formula; space group; case; measured; functional; remark; result
Nb3Ga2; P4/mbm; -; -; DFT-r2SCAN; -; "crystal density 8.30 g/cm³; signed distance to the hull of all other phases (positive above) -34 meV per atom; E_coh 5.44 eV atom⁻¹; total DOS at the Fermi energy 0.37 per eV per atom"
CdHg2Te2Se; No. 44; -; -; DFT-r2SCAN; -; "crystal density 7.06 g/cm³; signed distance to the hull of all other phases (positive above) 35 meV per atom; E_coh 1.86 eV atom⁻¹"
YMoO3; Pnma; -; -; r²SCAN+DMFT at 600 K; -; DMFT magnetic-ion character of the band-edge states (lesser of the two edge values, 0 if there is no gap or a broad band defines it) 77 %
Hg2CuBS4; No. 82; -; -; derived from AFQMC on cohesion (with the RPA's size correction); -; correlation contribution to E_coh 1.58 eV atom⁻¹
ZnV3; No. 223; -; -; DFT-r2SCAN; -; net spin moment 0.00 Bohr magnetons per atom
InGeSe; No. 166; -; -; r²SCAN+rVV10; -; formation energy per atom -0.43 eV atom⁻¹
ZnBeTe2; P-4m2; -; -; r²SCAN+rVV10; -; formation energy per atom -0.48 eV atom⁻¹
PdTi3O; No. 140; -; -; DFT-r2SCAN; -; V/N 13.7 Å^3/atom
Ti6Rh7Al16; Fm-3m; -; -; DFT-r2SCAN; the magnetic order is undecided; "largest atom-resolved magnetic moment 0.08 μ_B; J_s 0.02 T; magnitude of the spin polarization at the Fermi level 8 %; energy advantage of parallel spin alignment over the best alternative arrangement 0.0 meV per magnetic atom"
FeSrSbO5(100) surface; No. 15; -; -; DFT-r2SCAN; -; ionization potential (IP) 5.41 eV
tetragonal WCaO4; -; -; volume = 13.02 Å³/atom (298 K, diffraction); DFT-r2SCAN; -; V/N 13.0 Å^3/atom
CrYTeO6; No. 163; -; -; DFT-r2SCAN; -; bulk modulus B_0 162 GPa
NbFeB; P-62m; -; -; DFT-r2SCAN; -; formation energy per atom -0.51 eV atom⁻¹
BaSrAl4O8; Imm2; -; -; DFT-r2SCAN; -; "shear modulus 53 GPa; Young's modulus 133 GPa"
CaMg2Bi2; P-3m1; -; -; DFT-HSE06; -; theoretical E_g^dir 1.13 eV
GaKTe2; No. 122; -; -; DFT-HSE06; -; theoretical E_g^dir 2.13 eV
LiCdCl3; C2/m; -; -; the RPA on the rivals' mixture (on r²SCAN's orbitals); -; RPA energy with respect to decomposition products 28 meV per atom
Sn2Fe3; No. 166; -; -; DFT-PBEsol; -; "crystal density 8.71 g/cm³; signed distance to the hull of all other phases (positive above) 19 meV per atom; total DOS at the Fermi energy 0.52 per eV per atom"
Cu2Al2Te3Se; C2; -; -; r²SCAN+rVV10; -; net spin moment 0.00 Bohr magnetons per atom
HfAlN2; No. 123; -; -; DFT-r2SCAN; -; V/N 10.4 Å^3/atom
ScKSiO4; No. 159; -; -; DFT-r2SCAN; -; "crystal density 2.51 g/cm³; signed distance to the hull of all other phases (positive above) 73 meV per atom; E_coh 6.06 eV atom⁻¹"
V2NiTe2O10; No. 2; -; -; r²SCAN+U; -; "theoretical V(dE_g/dV) 1.80 eV; pressure derivative of the band gap -27.6 meV per GPa; theoretical volume deformation potential of the minimum direct band gap 1.67 eV; magnetic moment increase Δμ/μ under 1% tensile volumetric strain 0.01 %"
Mo2MnB2; P4/mbm; -; -; DFT-r2SCAN; -; formation energy per atom -0.50 eV atom⁻¹
chalcopyrite AgAlSe2; I-42d; -; band gap = 2.55 eV (chalcopyrite); DFT-HSE06; -; theoretical band gap E_g 2.31 eV
VAlO3; No. 2; u: 4.5, j: 0.57, bands: r2scan, kelvin: 600; -; r²SCAN+DMFT on the frontier bands at 600 K with U = 4.5 eV and J = 0.57 eV; -; z component of the instantaneous local moment in frontier-band DMFT 1.99 μ_B
Ruddlesden-Popper Fe2La2BaO7; -; -; -; DFT-r2SCAN; -; "largest atom-resolved magnetic moment 3.72 μ_B; J_s 0.00 T; energy advantage of parallel spin alignment over the best alternative arrangement -339 meV per magnetic atom"
V4Sc2O9(11-20) surface; No. 165; -; -; DFT-r2SCAN; -; surface energy per unit area 1.46 J/m2
Heusler GaFeCo2; -; compare: elements; volume = 11.80 Å³/atom (diffraction), formation enthalpy = -103.2 kJ/mol (powder, 298 K, high-temperature direct synthesis calorimetry); DFT (LDA); -; "V_0 (LDA) 10.80 Å^3/atom; LDA-calculated formation enthalpy ΔH_f at 0 K -0.191 eV atom⁻¹; highest LDA on-site magnetic moment 2.63 μ_B"
Cu2B2SeS3(101) surface; No. 5; -; -; DFT-r2SCAN; -; surface energy per unit area 0.42 J/m2
FeNa3O3; No. 14; -; -; DFT-HSE06; -; theoretical band gap E_g 3.77 eV
In2Sb2Te5; No. 164; -; -; the RPA on formation and cohesion (on r²SCAN's orbitals); from fcc In; ΔE_f^RPA -0.166 eV atom⁻¹
IrMgF6; No. 148; -; -; DFT-r2SCAN; the magnetic order is undecided; "largest atom-resolved magnetic moment 0.52 μ_B; J_s 0.12 T; energy advantage of parallel spin alignment over the best alternative arrangement 0.0 meV per magnetic atom"